First-principles data

ZnO (F-43m) was studied in GW (G0W0@PBE), where its computed E_gap equals 1.80 eV. As measured, it has a band gap of 3.27 eV (zinc blende).

Within RPBE, cuprite (Cu₂O) (biaxial ε∥ = +1%, (001) plane) is found to have a conduction-band effective mass of 0.94 m_0. As measured, unstrained Cu2O (Pn-3m) has an electron mass of 0.99 m_e.

Within HSE06@PBE, BAl2PAs2 (P3m1) is found to have a computed E_gap of 1.40 eV.

Nb2Hf2C3 (I4/mmm) was studied in DFT (PBEsol), where its elastic tensor component C33 equals 478.3 GPa, its elastic tensor component C44 equals 130.0 GPa, its Hill-averaged Poisson ratio equals 0.260, its longitudinal acoustic velocity (polycrystalline average) equals 6.323 km s⁻¹, its polycrystalline transverse sound velocity equals 3.602 km s⁻¹ and its elastic-constant Debye temperature TD equals 505.9 K.

B1 CaSe (+2.4% biaxial strain parallel to (001), zero out-of-plane strain) was studied in GW (G0W0@PBE), where its computed minimum direct band gap equals 4.517 eV. In experiments on unstrained CaSe (NaCl structure, Fm-3m), the smallest direct gap is 4.9 eV (2 K, at X).

Within PET-MAD-S 1.6 (machine-learned potential), HfTiC (Cmmm) is found to have a lowest zone-center optical phonon frequency (negative if imaginary) of 46.66 cm-1.

layered LiCoO₂ (biaxial ε∥ = -3%, (10-10) plane) was studied in DFT (PBEsol), where its conduction-band effective mass equals 1.52 m_0.

HfNbSi (P3m1) (cell parameters taken from HfMoSi) was studied in DFT (r2SCAN), where its electronic density of states near the Fermi level (within about 0.2 eV) equals 0.525 states/eV per atom and its mean magnitude of the group velocity on the Fermi surface equals 5.146 10⁵ m/s.

Within DFT (PBE), rock-salt TlCl (Fm-3m) is found to have a mean atomic volume of 34.7 Å^3/atom. When TlCl (Pm-3m) is measured, the volume is 29.68 Å³/atom (diffraction).

Within DFT-LDA, rutile SnO2 (P42/mnm) (+0.75% biaxial strain in the (001) plane) is found to have a conduction-band effective mass of 0.18 m_0. Experimentally, unstrained SnO2 (P42/mnm) has an electron mass of 0.3 m_e (density-of-states).

ordered KMgSb₀.₂₅P₀.₇₅ (I4mm) was studied in DFT (PBEsol), where its conduction-band effective mass equals 0.19 m_0.

Within PW91, ScAlNAs (P3m1) is found to have a computed minimum direct band gap of 1.678 eV.

Within DFT (PBEsol), B2 MgLa (Pm-3m) is found to have a ρ(300 K) of 41.0 uOhm cm.

MoHfC₂ (P-3m1) was studied in DFT-LDA, where its computed E_gap equals 0.00 eV.

Within PET-OMAD-S (machine-learned potential), zinc-blende GaAs (F-43m) (at 2 GPa) (remark: without LO-TO splitting) is found to have a highest-frequency Γ mode without LO–TO splitting of 266 cm-1. As measured, GaAs (F-43m) at ambient pressure has a highest zone-centre phonon of 269 cm⁻¹ (far-infrared ellipsometry).

Within DFT (PBEsol), ordered Sc₀.₅Ga₀.₅N (R-3m) (at p = 8 GPa) is found to have a mean atomic volume of 10.0 Å^3/atom.

Within GW (G0W0@PBE), CaGaSiH (P3m1) is found to have a computed minimum direct band gap of 1.774 eV.

Within TPSS, ordered Sc₀.₅Ga₀.₂₅Al₀.₂₅N (R3m) is found to have a conduction-band effective mass of 0.38 m_0.

Within DFT (PBEsol), ordered Cd₀.₅Mg₀.₅S (P3m1) is found to have a directionally averaged hole effective mass (harmonic mean) of 0.504 m_0, a G_VRH of 17.01 GPa, an E_Hill of 46.63 GPa, an elastic tensor component C11 of 84.91 GPa and an elastic tensor component C12 of 52.06 GPa.

Within DFT-LDA, 2H-ZnS (biaxial ε∥ = +0.75%, (0001) plane) is found to have a computed E_gap of 2.03 eV. Measurements on unstrained ZnS (2H, P63mc) find a band gap of 3.91 eV (2 K, gap at Gamma).

hexagonal Y₂O₂S was studied in DFT (PBEsol), where its bulk modulus B equals 128 GPa.

ZrNbC₂ (P4/mmm) (superlattice, 1/1 stacking) was studied in DFT (r2SCAN), where its electronic density of states near the Fermi level (within about 0.4 eV) equals 0.292 states/eV per atom, its direction-averaged Drude plasma frequency equals 6.022 eV, its Drude ħω_p (ab-plane component) equals 5.809 eV, its Drude ħω_p (c-axis component) equals 6.427 eV, its ⟨ρλ⟩ (orientational average) equals 10.35 10⁻¹⁶ Ω m² and its ρλ perpendicular to the c-axis equals 10.97 10⁻¹⁶ Ω m².

3C-SiC was studied in DFT-LDA, where its directionally averaged hole effective mass (harmonic mean) equals 0.508 m_0. Experiment gives it a hole mass of 0.45 m_e (3C).

Within DFT (r2SCAN), CuNi₂Si (Fm-3m) (cell parameters taken from LiNi₂Si) is found to have a magnetization M of 0.00 μ_B/atom.